formula & symmetry & system & theory & remark & result & measured \\
\hline
Ni2BaPAs & I4mm & (001)-plane biaxial strain: +0.5% & PET-MAD-S 1.6 (machine-learned potential) & - & volume 19.3 Å³ per atom & - \\
PtNiSi2 & Pmn21 & -2.4% biaxial strain in the (001) plane, other dimensions held & DFT (PBE) & - & density of states within about 0.2 eV of the Fermi level 0.271 states/eV per atom & - \\
dipalladium silicide (Pd2Si) & Pnma & - & DFT (PBEsol) & - & energy of formation -0.75 eV per atom & Pd2Si (P-62m): formation enthalpy -240.2 kJ/mol \\
Zn2SnPSb & P4mm & - & PET-OMat-S (machine-learned potential) & - & elastic constant C11 46.99 GPa; elastic constant C12 29.95 GPa; elastic constant C13 33.58 GPa; elastic constant C33 57.67 GPa; elastic constant C44 -13.42 GPa & - \\
δ′-niobium(III) nitride & P63/mmc & - & DFT-LDA & - & volume 10.3 Å³ per atom & volume 10.55 Å³/atom (diffraction) \\
GaBPSb & P3m1 & -1.6% biaxial strain in the (10-10) plane & DFT-LDA & without LO-TO splitting & top optical phonon 701 cm⁻¹ & - \\
PbSn3O4 & - & nanosheet, in-plane uniaxial ε = -0.8%, ⊥ shortest lattice translation & DFT (PBE) & doubtful & ionization potential 5.41 eV & - \\
In3ScN4 & Pc & - & DFT (PBEsol) & doubtful & hole mass (harmonic mean over directions) 0.421 m_e & - \\